DFT results

1. cubic MnRu<sub>2</sub>As in Fm-3m, #225, substitutional iron on the ruthenium site, 1 in 16: PBEsol density of states within about 0.4 eV of the Fermi level 0.594 states/eV per atom, spin polarisation near the Fermi level 77.64 %, net spin moment of the cell 31.69 μB, largest spin moment on one atom 3.245 μB
2. monoclinic Al<sub>3</sub>TeSe<sub>3</sub> in Pm, #6: r2SCAN+D3(BJ) calculated band gap 0.00 eV
3. MgS in F-43m: rVV10 shear modulus (Hill average) 20.04 GPa, Young's modulus (Hill average) 53.84 GPa, elastic constant C11 71.64 GPa, elastic constant C12 50.26 GPa, elastic constant C44 30.48 GPa, Poisson's ratio (Hill average) 0.344
4. Mg2Rh3In in Cmmm, (010) surface, 13.2 Å film: BEEF-vdW work function 4.48 eV
5. cubic UNi<sub>4</sub>Zn in F-43m, #216, neutral nickel monovacancy, 24-atom cell, from the pure elements: PET-OMat-S (machine-learned potential) formation energy 1.55 eV
6. rhombohedral Rh<sub>2</sub>Cu<sub>2</sub>Zn<sub>3</sub> in R-3m, #166, (0001) surface, 18.1 Å film: PBEsol work function 4.68 eV
7. monoclinic AgCu<sub>4</sub>Zn<sub>8</sub> in C2/m, #12, neutral silver antisite on the copper site, 26-atom cell: PBEsol density of states within about 0.4 eV of the Fermi level 0.203 states/eV per atom
8. WCrB in Pnma, (001) surface, 10.6 Å film: r2SCAN density of states within about 0.2 eV of the Fermi level 0.613 states/eV per atom
9. tetragonal LaRhPF in P4/nmm, #129: PBEsol elastic constant C33 191.2 GPa, elastic constant C44 77.35 GPa, Poisson's ratio (Hill average) 0.267, longitudinal speed of sound in a polycrystal 5.647 km/s, transverse speed of sound in a polycrystal 3.183 km/s, elastic Debye temperature 414.7 K
10. orthorhombic Ti<sub>2</sub>CoNiSi<sub>2</sub> in Pmc2<sub>1</sub>, #26: PET-OMat-S (machine-learned potential) volume 13.1 Å³/atom
11. orthorhombic Ba<sub>5</sub>Pt<sub>2</sub>In in Fmmm, #69, neutral indium monovacancy, 32-atom cell: PBEsol density of states within about 0.4 eV of the Fermi level 0.817 states/eV per atom
12. tetragonal MgRh<sub>5</sub>Zn<sub>4</sub> in P4/mmm, #123, (110) surface, 4.2 Å film: HSE06 (remark: doubtful: it includes the strain energy of another functional's geometry) surface energy 1.76 J/m2
13. Ti<sub>2</sub>InN, (11-20) slab, about 9 Å thick (on the ordered crystal's own axes), with Tl for the outermost In: r2SCAN work function 3.65 eV
14. MgO2 in Pa-3, B substituting for O, 12.5% B: DD-RSH-CAM calculated widest gap near the Fermi level 4.227 eV, calculated gap between filled and empty levels 4.227 eV, net spin moment of the cell 1 μB, largest spin moment on one atom 0.298 μB [expt.: MgO2 (Pa-3): optical gap = 4.41 eV (nanostructure, UV-Vis absorption)]
15. monoclinic InGa<sub>4</sub>NAs<sub>4</sub> in Cm, #8, (010) surface, 7.8 Å film: HSE06 electron affinity 3.70 eV
16. tetragonal ScGeSe in P4/nmm, #129, (100) surface, 11.0 Å film: N12 (remark: doubtful) density of states within about 0.2 eV of the Fermi level 0.322 states/eV per atom
17. 2H-YCuO<sub>2</sub>: r2SCAN calculated smallest direct gap 3.018 eV
18. tetragonal Tl<sub>2</sub>HgSnSe<sub>4</sub> in I-42m, #121, substitutional copper on the mercury site, 1 in 4: r2SCAN lattice constant a 8.093 Å, lattice constant c 6.921 Å, mean distance from the doped site to its 4 nearest neighbours 2.504 Å, change in volume per atom -2.283 %
19. orthorhombic GeSe in Imm2, #44, (100) surface, 11.3 Å film: HSE06 surface energy 0.32 J/m2
20. rhombohedral Pd<sub>2</sub>Zn<sub>3</sub> in R-3m, #166, substitutional mercury on the zinc site (next to 6 Pd and 8 Zn), 1 in 21: PBEsol (remark: doubtful) density of states within about 0.4 eV of the Fermi level 0.225 states/eV per atom
21. orthorhombic Ti<sub>3</sub>MoSi<sub>4</sub> in Pmmm, #47, substitutional tungsten on the molybdenum site, 1 in 4: HSE06 substitution energy 0.49 eV
22. tetragonal NiFe in I4<sub>1</sub>/amd, #141, (110) surface, 9.9 Å film: PBEsol work function 4.27 eV
23. monoclinic InGa<sub>4</sub>Al in C2/m, #12, (100) surface, 10.2 Å film: PET-OMat-S (machine-learned potential) surface energy 0.48 J/m2
24. InSe in Cm: rev-vdW-DF2 volume 29.9 Å³/atom
25. rock-salt NaH, (001) surface, 7.2 Å film: HSE06@PBE ionization potential 4.88 eV
26. monoclinic Cs<sub>3</sub>RbAu<sub>2</sub>P<sub>2</sub> in Pm, #6: HSE06 volume 34.9 Å³/atom
27. AlB2-type ScB<sub>2</sub>, substitutional zinc on the scandium site, 1 in 8: vdW-DF3-opt1 (remark: doubtful: it includes the strain energy of another functional's geometry) substitution energy 3.65 eV
28. Ta5NbMo6 in Immm: SG4 density of states within about 0.4 eV of the Fermi level 0.767 states/eV per atom
29. CsO in Cmce, (110) surface, 15.9 Å film: PBEsol ionization potential 2.02 eV
30. PdNiAu2Sn6 in P21/c: r2SCAN+rVV10 formation energy -0.17 eV/atom
31. Co<sub>3</sub>PtNi<sub>2</sub>, (100) slab, about 11 Å thick (on the ordered crystal's own axes): r2SCAN density of states within about 0.2 eV of the Fermi level 0.948 states/eV per atom, spin polarisation near the Fermi level -69.39 %, largest spin moment on one atom 2.053 μB
32. hexagonal Co<sub>12</sub>Ni<sub>3</sub>Pd in P-6m2, #187: optPBE-vdW magnetic moment 1.30 μB/atom